Calculated properties

Mn1 S4 Sn1 Tl2 [I$\bar{4}$2m, No. 121]; r2SCAN+rVV10; total magnetic moment per atom 0.0 μ_B/atom
Al1 Co3 [Fm$\bar{3}$m, No. 225]; LDA; total magnetic moment per atom 0.9 μ_B/atom
Co2 Cu1 Y2 [Immm, No. 71], constrained to the Y$_2$Ir$_2$Cu lattice; HSE06; total magnetic moment per atom 0.4 μ_B/atom
Al2 Mn3 Nb1 [P4/mmm, No. 123], constrained to the HfAl$_2$Mn$_3$ lattice; r2SCAN; total magnetic moment per atom 1.5 μ_B/atom
Pd3 V1 [R$\bar{3}$m, No. 166]; BLYP; total magnetic moment per atom 0.3 μ_B/atom
L12 MnNi$_3$, +1% axial strain in the [110] direction; LDA; total magnetic moment per atom 1.2 μ_B/atom [experimental value: unstrained MnNi3 (Cu3Au type, Pm-3m): saturation moment per atom 1.1 μB (0 K, ordered)]
Au5 Mn1 [Cmmm, No. 65]; LDA; total magnetic moment per atom 0.7 μ_B/atom
TaVIr2O8 [Immm], -0.5% biaxial strain in the (001) plane; PBEsol; total magnetic moment per atom 0.1 μ_B/atom
Cd1 Co1 Ni1 Pb1 [F$\bar{4}$3m, No. 216], constrained to the CdRhNiPb lattice; HSE06; total magnetic moment per atom 0.5 μ_B/atom
VMn2Ga [I4/mmm]; r2SCAN+rVV10 (remark: doubtful); total magnetic moment per atom 1.1 μ_B/atom [experimental value: VMn2Ga (Fm-3m): saturation moment per atom 0.45 μB (polycrystal, 5 K, SQUID VSM magnetisation)]
Na2MoBr6 [R-3], -1.5% uniaxial strain along [11-20]; LDA; total magnetic moment per atom 0.2 μ_B/atom
H6 Na3 V1 [R$\bar{3}$, No. 148]; LDA; total magnetic moment per atom 0.2 μ_B/atom
Fe1 Ge2 La1 Mn1 [I$\bar{4}$m2, No. 119]; MS1; total magnetic moment per atom 1.2 μ_B/atom
ordered PbMnS$_{1.5}$Te$_{0.5}$ [Pm, No. 6]; r2SCAN+rVV10 (remark: not the ground state); total magnetic moment per atom 1.2 μ_B/atom
Hf2Co4AgAu [I4/mmm]; LDA; total magnetic moment per atom 0.2 μ_B/atom
D019 WCo$_3$; LDA (VWN); total magnetic moment per atom 0.2 μ_B/atom
Co5 Mn1 Ni2 [I4/mmm, No. 139], constrained to the MnCo$_5$Pt$_2$ lattice; WC; total magnetic moment per atom 1.6 μ_B/atom
Co2 Pd1 Pt1 [P4/mmm, No. 123]; HSE06 (remark: doubtful: the cell isn't fully relaxed); total magnetic moment per atom 1.3 μ_B/atom
ordered MgScMo$_{0.5}$W$_{0.5}$O$_4$ [C2/m, No. 12], at 10 GPa; HSE06 (remark: not the ground state); total magnetic moment per atom 0.0 μ_B/atom
Al2 Fe1 Ir2 Pd1 Ti2 [P$\bar{4}$m2, No. 115]; r2SCAN+SOC; total magnetic moment per atom 0.1 μ_B/atom
Au1 Pt1 Ru1 V1 [Pmmm, No. 47], under biaxial strain of +1.5% in the (100) plane; SOGGA; total magnetic moment per atom 0.1 μ_B/atom
cubic perovskite SrFeO3 [Pm-3m]; r2SCAN; total magnetic moment per atom 0.8 μ_B/atom [experimental value: saturation moment per atom 0.7 μB (in a saturating field, 4 K, pulsed-field magnetization along [111])]
O2 Pb1 Ti1 Zr1 [Cmcm, No. 63]; r2SCAN; total magnetic moment per atom 0.2 μ_B/atom
Al1 Cu1 Nb1 Ni1 [F$\bar{4}$3m, No. 216], constrained to the ZrNiCuAl lattice; r2SCAN; total magnetic moment per atom 0.0 μ_B/atom
L12-ordered Fe$_3$Pt, under biaxial strain of -1.5% in the (111) plane; r2SCAN; total magnetic moment per atom 2.3 μ_B/atom [experimental value: unstrained Fe0.75Pt0.25 (Pm-3m): saturation moment per atom 2.15 μB]
In1 Mn1 Sn1 [P4/nmm, No. 129]; r2SCAN; total magnetic moment per atom 1.2 μ_B/atom
CoPdAgIn [Pmmm]; r2SCAN+SOC; total magnetic moment per atom 0.4 μ_B/atom
τ-MnAl [P4/mmm], -1% uniaxial strain along [100]; BEEF-vdW; total magnetic moment per atom 1.2 μ_B/atom
NiPt2Zn [P4/mmm], on the lattice of NiCu2Zn; vdW-DF-C09; total magnetic moment per atom 0.0 μ_B/atom
Cu2MnSiSe2Te2 [Fmm2]; HISS; total magnetic moment per atom 0.6 μ_B/atom
Mn1 Pb1 [P2$_1$3, No. 198]; LDA; total magnetic moment per atom 1.9 μ_B/atom
Cs1 Er1 S2 [R$\bar{3}$m, No. 166], under biaxial strain of -2.4% in the (0001) plane; PBEsol; total magnetic moment per atom 0.8 μ_B/atom